Computed values

DFT-PBEsol predicts that Zn<sub>3</sub>STe<sub>2</sub> [C222] (-2.25% biaxial strain in the (001) plane, other dimensions held) has an elastic strain energy of 10.43 meV atom⁻¹ and a mean in-plane normal stress in the tension-positive convention of -3.457 GPa.
DFT (r2SCAN) gives KWOsO<sub>6</sub> [P312] (remark: doubtful: two programs disagree under PBEsol) an avg. NN distance at the W site (6 neighbors) of 1.933 Å.
hybrid DFT (HSE06) gives Ga<sub>5</sub>AlP<sub>5</sub>As [P3m1] a theoretical energy band gap of 1.9 eV.
WC predicts that Cd<sub>2</sub>PbSe<sub>2</sub>Te [P3m1] (on the lattice of Cd2HgSe2Te) has a hole effective mass (harmonic mean over directions) of 0.460 mₑ.
PBEsol+DMFT gives RhCo<sub>6</sub>Al [P-6m2] a theoretical energy band gap of 0.0 eV.
Stillinger-Weber (force field) gives Hg<sub>5</sub>Zn<sub>2</sub>Se<sub>3</sub>Te<sub>4</sub> [R3m] an isotropic shear modulus μ (Hill approximation) of 17.62 GPa, a Hill-averaged Young's modulus of 47.20 GPa, an elastic modulus C<sub>11</sub> of 74.13 GPa, an elastic modulus C<sub>12</sub> of 37.22 GPa, an elastic modulus C<sub>13</sub> of 34.96 GPa and an elastic modulus C<sub>33</sub> of 77.96 GPa.
AM05 predicts that IrNi<sub>8</sub> [I4/mmm] (remark: doubtful: it includes the strain energy of another functional's geometry) has a formation energy from the elements of 0.0 eV per atom.
hybrid DFT (HSE06) predicts that RbAsH<sub>4</sub> [C2] has a theoretical energy band gap of 2.7 eV.
DFT (r2SCAN) predicts that PtLi<sub>8</sub> [I4/mmm] (remark: doubtful) has an average volume per atom of 17 Å^3/atom.
DFT (r2SCAN) gives CrNi3Te4 [R3m] (spins parallel) (remark: doubtful) an average volume per atom of 23 Å^3/atom.
SOGGA gives As2Te5 [C2/m] (+1% biaxial strain in the (100) plane) an average DOS within approximately ±0.2 eV of the Fermi level of 0.130 states/eV per atom.
DFT (r2SCAN) predicts that Ir3CuAl4 [I4/mmm] (I4/mmm order with 42% unlike pairs) has a ρ of 11.65 g cm⁻³, a ⟨d<sub>NN</sub>⟩ of 2.575 Å, a length of lattice vector a of 4.215 Å and a c of 24.02 Å.
DFT-PBEsol predicts that PbZrO<sub>3</sub> [R-3] has an effective mass of electrons of 0.95 mₑ.
DFT (r2SCAN) predicts that Ag<sub>2</sub>O [R-3m] (+3.6% biaxial strain in the (0001) plane) has an average DOS within approximately ±0.2 eV of the Fermi level of 0.599 states/eV per atom, an elastic strain energy of 6.874 meV atom⁻¹ and a mean in-plane normal stress in the tension-positive convention of 2.110 GPa.
SevenNet-0 (machine-learned potential) gives Y<sub>6</sub>LuGaO [F-43m] an average volume per atom of 27 Å^3/atom.
PET-OMat-S (machine-learned potential) gives Au<sub>6</sub>Cu<sub>2</sub>Zn [Fmmm] an average volume per atom of 16 Å^3/atom.
hybrid DFT (HSE06) gives Mg5RhCu [P4/mmm] (on the lattice of Mg5RhAg) an average DOS within approximately ±0.2 eV of the Fermi level of 0.338 states/eV per atom, an isotropic shear modulus μ (Hill approximation) of 23.79 GPa, a Hill-averaged Young's modulus of 61.45 GPa, an elastic modulus C<sub>11</sub> of 90.71 GPa, an elastic modulus C<sub>12</sub> of 22.56 GPa and an elastic modulus C<sub>13</sub> of 37.83 GPa.
DFT (LDA) predicts that Li<sub>2</sub>TlAsS<sub>4</sub> [I-42m] has an extinction coefficient k at 193 nm of 2.057.
DFT (r2SCAN) predicts that an isolated sheet of Bi<sub>2</sub>O<sub>2</sub>ClBr (+1% biaxial strain in its plane) has an elastic strain energy of 1.772 meV atom⁻¹ and an average in-plane stress (tensile positive) of 1.299 N/m.
DFT (r2SCAN) gives Ag<sub>7</sub>Sn [Fmmm] a bulk modulus of 96 GPa.
r2SCAN+D3(BJ) predicts that Ga<sub>4</sub>Al<sub>4</sub>Se<sub>7</sub>S [P3m1] (+4.5% biaxial strain in the (0001) plane) has an elastic strain energy of 34.99 meV atom⁻¹ and a mean in-plane normal stress in the tension-positive convention of 4.771 GPa.
RPA@PBEsol gives MnFePd<sub>2</sub> [I4/mmm] (remark: not the ground state; doubtful: it includes the strain energy of another functional's geometry) a formation energy from the elements of -0.3 eV per atom.
HSE06@PBE gives MgZnO<sub>2</sub> [Pmmn] a theoretical direct gap E<sub>g</sub>,dir of 4.769 eV. Experiment gives MgZnO2 (alloy, P63mc) a band gap of 4.5 eV (film).
DFT-PBEsol gives Pb<sub>3</sub>SnSe<sub>3</sub>Te [Amm2] (-2% biaxial strain in the (001) plane) a reflectance (589 nm) of 64.92 %, a 589 nm refractive index of 5.500, an extinction coefficient k at 589 nm of 4.523, a 193 nm refractive index of 1.317 and an extinction coefficient k at 193 nm of 1.473.
OFR2 gives wurtzite CdSe [P6<sub>3</sub>mc] (+2.4% uniaxial strain along [1-100]) an effective mass of electrons of 0.08 mₑ. In experiments on unstrained CdSe (P63mc), the electron mass is 0.13 m_e (mean value).
PET-OMAD-S (machine-learned potential) gives TaMoN<sub>2</sub> [Pmma] a wavenumber of the lowest-lying optical phonon at the Brillouin zone centre (negative if imaginary) of 142.1 cm⁻¹.
rVV10 gives C<sub>18</sub>H<sub>16</sub>Cl<sub>2</sub>N<sub>4</sub>O<sub>2</sub>Se<sub>2</sub> [P-1] a formation energy from the elements of -0.2 eV per atom.
PET-OMat-S+D3(BJ) (machine-learned potential) predicts that CSe<sub>2</sub> [P4<sub>2</sub>/mnm] has an average volume per atom of 30 Å^3/atom.
rev-vdW-DF2 gives MgSn<sub>2</sub>I<sub>6</sub> [C2/m] a formation energy from the elements of -1.0 eV per atom.
DFT-PBEsol gives an isolated sheet of Sn<sub>3</sub>S<sub>4</sub>Se<sub>2</sub> (+3% biaxial strain in its plane) an E<sub>vac</sub> − E<sub>CBM</sub> of 5.4 eV.
hybrid DFT (HSE06) predicts that Pu<sub>2</sub>Pt<sub>2</sub>Ge [P4/mbm] (remark: not the ground state; doubtful: the cell isn't fully relaxed) has an average volume per atom of 22 Å^3/atom.
PBEsol+DMFT gives TiPt<sub>2</sub>Se<sub>3</sub>Te<sub>3</sub> [P31m] a theoretical energy band gap of 0.2 eV.